Calculated properties

Ti4NiPt (P4/nmm), 2 + 2 superlattice; PET-OMat-S (machine-learned potential); bulk modulus B0 144 GPa
As2 Mo1 Nb1 (C2, No. 5), 3/3 SL; DFT-r2SCAN; bulk modulus B0 183 GPa
marcasite-type RuN2; DFT-HSE06; bulk modulus B0 320 GPa; vs experiment: bulk modulus = 330 GPa (equation of state)
ordered GdNiSn0.5Ge0.5 (P-6m2, No. 187), 1/1 SL; PET-OMat-S (machine-learned potential); bulk modulus B0 76 GPa
ordered Mg0.5Zn0.5S (P3m1, No. 156), 3/3 SL; HISS; bulk modulus B0 70 GPa
Cu1 Ni1 O2 (Pmmm, No. 47), 1/1 SL; DFT-PBEsol; bulk modulus B0 182 GPa
P1 Rb1 Zn1 (P63/mmc, No. 194); DFT-PBEsol; bulk modulus B0 40 GPa
Sc4Ir2CoNi (R-3m), 1 + 1 superlattice; DFT-r2SCAN; bulk modulus B0 150 GPa
Zr3GaC (Cmcm); SevenNet-0 (machine-learned potential); bulk modulus B0 104 GPa
Fe4Co2MnNi (Pmmm), 1 + 1 superlattice; SevenNet-l3i5 (machine-learned potential) (remark: doubtful: it relaxed to a cell whose proportions differ from the given one's by over 8%); bulk modulus B0 245 GPa
Cu1 Ni1 Rh8 (P4/mmm, No. 123), 1/1 SL; MACE-MPA-0 (machine-learned potential); bulk modulus B0 240 GPa
Ag1 Ga1 Pt2 (P4/mmm, No. 123); MACE-MPA-0 (machine-learned potential); bulk modulus B0 152 GPa
ordered Rb0.5K0.5HSO3 (P-1, No. 2), 2/2 SL; MACE-MPA-0+D3(BJ) (machine-learned potential); bulk modulus B0 21 GPa
B1 N1 Nb4 P2 (P-3m1, No. 164), 1/1 SL; PET-OMat-S (machine-learned potential); bulk modulus B0 200 GPa
B4 V1 W1 (Pmmm, No. 47), 1/1 SL; DFT-PBEsol; bulk modulus B0 322 GPa
ZnCdSe2 (R3m), 2 + 2 superlattice; PET-MAD-S 1.6 (machine-learned potential); bulk modulus B0 53 GPa
Au1 Co1 Cu1 Sn1 (Pmmm, No. 47); SevenNet-0 (machine-learned potential); bulk modulus B0 120 GPa
Co4 Lu1 V1 (F-43m, No. 216); MACE-MPA-0 (machine-learned potential); bulk modulus B0 106 GPa
Pt2Pd2SiGe (P4mm), 1 + 1 superlattice; PET-OMat-S (machine-learned potential); bulk modulus B0 161 GPa
Co1 Fe1 Ge1 Ru1 (P3m1, No. 156), 3/3 SL; DFT-PBEsol; bulk modulus B0 223 GPa
ordered InSb0.5As0.5 (P4/mmm, No. 123), 3/3 SL; DFT-PBEsol; bulk modulus B0 63 GPa
Co1 Cu2 La2 Ni1 Si4 (P21/m, No. 11), 2/2 SL; PET-OMat-S (machine-learned potential); bulk modulus B0 112 GPa
Pd2 Pt2 V1 (P4/m, No. 83), 1/1 SL; PET-OMat-S (machine-learned potential); bulk modulus B0 208 GPa
N2 Ta1 Y1 (P63/mmc, No. 194); MACE-MPA-0 (machine-learned potential); bulk modulus B0 268 GPa
Pd2B (Pnnm); DFT-r2SCAN; bulk modulus B0 186 GPa
C1 N2 Zn1 (R-3m, No. 166); DFT-PBEsol; bulk modulus B0 124 GPa
As1 Mg1 P1 Sn1 (Cc, No. 9); PET-MAD-S 1.6+D3(BJ) (machine-learned potential); bulk modulus B0 56 GPa
3R-NbS2; rVV10; bulk modulus B0 52 GPa; vs experiment: bulk modulus = 57 GPa (3-layer polytype, powder X-ray diffraction in a diamond anvil cell to 14 GPa)
Au2 Ni1 O4 Rh1 (R-3m, No. 166), 1/1 SL; PET-OMat-S (machine-learned potential); bulk modulus B0 149 GPa
Al1 Mo2 Nb1 (P4/mmm, No. 123); PET-MAD-S 1.6 (machine-learned potential); bulk modulus B0 174 GPa
Ba2CaMgPb2 (P21/c), 2 + 2 superlattice; PET-OMAD-S (machine-learned potential); bulk modulus B0 25 GPa
Al1 Ga1 Se3 (Pmm2, No. 25), 1/1 SL; DFT-PBEsol; bulk modulus B0 32 GPa